According to PBEsol, BaMo3Se3 (P6_3/m) has a volume per atom of 22 Å3/atom.

According to SG4, Ag2SSeTe (Cm) has a volume per atom of 24 Å3/atom.

According to PBEsol, ZrNbFe4 (F-43m) has a volume per atom of 13 Å3/atom.

According to r2SCAN, Ag2GaY8 (C2/m) has a volume per atom of 28 Å3/atom.

According to PET-OMAD-S (machine-learned potential), Nb3O15Sr5V (P3m1) has a volume per atom of 13 Å3/atom.

According to PBEsol, TlAgSnFCl5 (Imm2) has a volume per atom of 28 Å3/atom.

According to N12, In4O9Sr3 (R32) has a volume per atom of 14 Å3/atom.

At the HSE06 level, Ag5Ti (P4/mmm) shows a volume per atom of 17 Å3/atom.

According to r2SCAN, Cs2PdSe2 (Pbam) has a volume per atom of 33 Å3/atom.

According to r2SCAN, Cu2FePd8 (C2/m) has a volume per atom of 14 Å3/atom.

According to MACE-MPA-0 (machine-learned potential), CeCsS2 (R-3m) has a volume per atom of 32 Å3/atom.

At the r2SCAN level, La2Ru2SiSn (P4mm) shows a volume per atom of 23 Å3/atom.

At the PBEsol level, AgIn2AsTe2 (I-4m2) (remark: doubtful: it relaxed to a cell whose proportions differ from the given one's by over 8%) shows a volume per atom of 31 Å3/atom.

According to r2SCAN+D3(BJ), GaAl2Se3 (C2/m) has a volume per atom of 25 Å3/atom.

At the HSE06+D3 level, S8Sn3Ti (P2/m) shows a volume per atom of 23 Å3/atom.

At the r2SCAN level, Al7Fe9In5 (P1) shows a volume per atom of 15 Å3/atom.

At the r2SCAN+SOC level, AgBaSi (P6_3/mmc) shows a volume per atom of 28 Å3/atom.

According to PBEsol, CoScZr2 (Pnma) has a volume per atom of 19 Å3/atom.

According to r2SCAN, NbPd3Zn2 (P4/mmm) has a volume per atom of 15 Å3/atom.

According to PBEsol, FePt5 (P4/mmm) has a volume per atom of 14 Å3/atom.

According to Stillinger-Weber (force field), Zn5Se2Te3 (Imm2) has a volume per atom of 26 Å3/atom.

According to mBEEF, CsH4PdRb (P-4n2) has a volume per atom of 24 Å3/atom.

At the HSE03 level, Ag3AuIn8 (P422) shows a volume per atom of 23 Å3/atom.

According to r2SCAN, CaWO4 (P2/c) has a volume per atom of 13 Å3/atom. In experiments on CaWO4 (I41/a), the volume is 13.04 Å³/atom (298 K, diffraction).